{"compound": "Zr2C", "space_group": "P-31m", "method": "PET-OMat-S (machine-learned potential)", "remark": "without LO-TO splitting", "maximum zone-center phonon frequency (no LO-TO splitting) [cm⁻¹]": 560}
{"compound": "Sr2N2Cl", "space_group": "C2/c", "system": "-3% biaxial strain in the (001) plane", "method": "DFT-r2SCAN", "remark": "without LO-TO splitting", "maximum zone-center phonon frequency (no LO-TO splitting) [cm⁻¹]": 1284}
{"compound": "Bi2N", "space_group": "R-3m", "method": "rVV10", "remark": "without LO-TO splitting", "maximum zone-center phonon frequency (no LO-TO splitting) [cm⁻¹]": 117}
{"compound": "intermetallic MgHfPd2", "space_group": "Fm-3m, no. 225", "system": "under biaxial strain of +1% in the (111) plane", "method": "DFT-r2SCAN", "remark": "without LO-TO splitting", "maximum zone-center phonon frequency (no LO-TO splitting) [cm⁻¹]": 268}
{"compound": "SnB2TiO6", "space_group": "R-3, no. 148", "method": "SevenNet-l3i5 (machine-learned potential)", "remark": "without LO-TO splitting", "maximum zone-center phonon frequency (no LO-TO splitting) [cm⁻¹]": 1150}
{"compound": "Sr3AsBr3", "space_group": "Pm-3m, no. 221", "system": "in the Sr3SbBr3 lattice", "method": "DFT-HSE06", "remark": "without LO-TO splitting", "maximum zone-center phonon frequency (no LO-TO splitting) [cm⁻¹]": 123}
{"compound": "hafnium molybdenum tin sulfide (HfMoSn2S8)", "space_group": "C2/m, no. 12", "system": "under biaxial strain of +0.75% in the (010) plane", "method": "PET-OMat-S (machine-learned potential)", "remark": "without LO-TO splitting", "maximum zone-center phonon frequency (no LO-TO splitting) [cm⁻¹]": 321}
{"compound": "Hf2PtSe3STe2", "space_group": "Cm, no. 8", "system": "(001) biaxial strain, ε∥ = +3%, ε⊥ = 0", "method": "rVV10", "remark": "without LO-TO splitting", "maximum zone-center phonon frequency (no LO-TO splitting) [cm⁻¹]": 327}
{"compound": "cobalt gallium germanide (Co2GaGe)", "space_group": "Fm-3m, no. 225", "system": "under biaxial strain of +3% in the (001) plane", "method": "DFT-PBEsol", "remark": "without LO-TO splitting", "maximum zone-center phonon frequency (no LO-TO splitting) [cm⁻¹]": 219}
{"compound": "TiZnIn2", "space_group": "P4/mmm", "system": "on the lattice of ScZnIn2", "method": "DFT-PBEsol", "remark": "doubtful: differences from other cells or methods may come from unequal k-meshes, smearings or other settings; without LO-TO splitting", "maximum zone-center phonon frequency (no LO-TO splitting) [cm⁻¹]": 198}
{"compound": "Sn2Ge3SiN8", "space_group": "R3m", "system": "-0.75% uniaxial strain along [0001]", "method": "DFT-r2SCAN", "remark": "without LO-TO splitting", "maximum zone-center phonon frequency (no LO-TO splitting) [cm⁻¹]": 911}
{"compound": "dicobalt silicide (Co2Si)", "space_group": "Fm-3m, no. 225", "system": "under biaxial strain of +2% in the (001) plane", "method": "DFT-r2SCAN", "remark": "without LO-TO splitting", "maximum zone-center phonon frequency (no LO-TO splitting) [cm⁻¹]": 419}
{"compound": "intermetallic ScPt2Ga", "space_group": "I4/mmm, no. 139", "method": "PET-MAD-S 1.6 (machine-learned potential)", "remark": "without LO-TO splitting", "maximum zone-center phonon frequency (no LO-TO splitting) [cm⁻¹]": 266}
{"compound": "strontium orthostannate (Sr2SnO4)", "space_group": "Cmce, no. 64", "system": "under biaxial strain of -3% in the (100) plane", "method": "DFT-PBEsol", "remark": "without LO-TO splitting", "maximum zone-center phonon frequency (no LO-TO splitting) [cm⁻¹]": 758}
{"compound": "MgScPtCu", "space_group": "F-43m", "method": "optPBE-vdW", "remark": "without LO-TO splitting", "maximum zone-center phonon frequency (no LO-TO splitting) [cm⁻¹]": 270}
{"compound": "intermetallic La2PtCu", "space_group": "Amm2, no. 38", "system": "under biaxial strain of -3.6% in the (100) plane", "method": "DFT-r2SCAN", "remark": "without LO-TO splitting", "maximum zone-center phonon frequency (no LO-TO splitting) [cm⁻¹]": 144}
{"compound": "CdGeAsSb", "space_group": "Cc, no. 9", "method": "DFT-PBEsol", "remark": "without LO-TO splitting", "maximum zone-center phonon frequency (no LO-TO splitting) [cm⁻¹]": 251}
{"compound": "Ag4Au2TaNbS8", "space_group": "P-4m2, no. 115", "method": "DFT-HSE06", "remark": "without LO-TO splitting", "maximum zone-center phonon frequency (no LO-TO splitting) [cm⁻¹]": 407}
{"compound": "HgPbSSe", "space_group": "P63mc, no. 186", "method": "DFT-r2SCAN", "remark": "without LO-TO splitting", "maximum zone-center phonon frequency (no LO-TO splitting) [cm⁻¹]": 193}
{"compound": "scandium indium aluminum nitride (ScIn2AlN4)", "space_group": "Cmmm, no. 65", "system": "external pressure of 4.5 GPa", "method": "DFT-r2SCAN", "remark": "without LO-TO splitting", "maximum zone-center phonon frequency (no LO-TO splitting) [cm⁻¹]": 688}
{"compound": "ordered ZnS0.8Te0.2", "space_group": "P3m1, no. 156", "system": "-2% [1-100] uniaxial strain", "method": "Stillinger-Weber (force field)", "remark": "without LO-TO splitting", "maximum zone-center phonon frequency (no LO-TO splitting) [cm⁻¹]": 458}
{"compound": "In2SnPb", "space_group": "I-4m2", "system": "+2% uniaxial strain along [010], other dimensions held", "method": "DFT-r2SCAN", "remark": "without LO-TO splitting", "maximum zone-center phonon frequency (no LO-TO splitting) [cm⁻¹]": 92}
{"compound": "intermetallic PdAuAgIn", "space_group": "I-4m2, no. 119", "method": "SevenNet-0 (machine-learned potential)", "remark": "without LO-TO splitting", "maximum zone-center phonon frequency (no LO-TO splitting) [cm⁻¹]": 134}
{"compound": "yttrium aluminum carbide (Y2AlC)", "space_group": "R-3m, no. 166", "method": "PET-OMat-S (machine-learned potential)", "remark": "without LO-TO splitting", "maximum zone-center phonon frequency (no LO-TO splitting) [cm⁻¹]": 452}
{"compound": "intermetallic TaPt2", "space_group": "Immm, no. 71", "system": "strained +2.4% in shear between [100] and [010]", "method": "DFT-r2SCAN", "remark": "without LO-TO splitting", "maximum zone-center phonon frequency (no LO-TO splitting) [cm⁻¹]": 172}
{"compound": "intermetallic Ta2NbV3Mn6", "space_group": "Cmmm, no. 65", "system": "under biaxial strain of +2% in the (010) plane", "method": "PET-OMat-S (machine-learned potential)", "remark": "without LO-TO splitting", "maximum zone-center phonon frequency (no LO-TO splitting) [cm⁻¹]": 317}
{"compound": "Cd4S2SeTe", "space_group": "R3m, no. 160", "system": "-0.75% [1-100] uniaxial strain", "method": "DFT-PBEsol", "remark": "without LO-TO splitting", "maximum zone-center phonon frequency (no LO-TO splitting) [cm⁻¹]": 286}
{"compound": "TaVCu6Zn4", "space_group": "I4/mmm", "system": "+1.2% shear strain between [110] and [001]", "method": "DFT-r2SCAN", "remark": "without LO-TO splitting", "maximum zone-center phonon frequency (no LO-TO splitting) [cm⁻¹]": 280}
{"compound": "Hg4Cd3Se2Te5", "space_group": "R3m", "method": "PET-OMat-S (machine-learned potential)", "remark": "without LO-TO splitting", "maximum zone-center phonon frequency (no LO-TO splitting) [cm⁻¹]": 168}
{"compound": "Mo3Au2", "space_group": "I4/mmm", "system": "on the lattice of Ta3Au2", "method": "DFT-r2SCAN", "remark": "without LO-TO splitting", "maximum zone-center phonon frequency (no LO-TO splitting) [cm⁻¹]": 254}
{"compound": "intermetallic Sc2FeRuIn2", "space_group": "Amm2, no. 38", "system": "+3.6% [100] uniaxial strain", "method": "DFT-HSE06", "remark": "without LO-TO splitting", "maximum zone-center phonon frequency (no LO-TO splitting) [cm⁻¹]": 290}
{"compound": "chalcopyrite cadmium germanium arsenide", "space_group": "I-42d, no. 122", "method": "DFT-r2SCAN", "remark": "without LO-TO splitting", "maximum zone-center phonon frequency (no LO-TO splitting) [cm⁻¹]": 262, "measured": "highest zone-centre phonon 274 cm⁻¹ (at room temperature, by Raman scattering, on a slice of an ingot)"}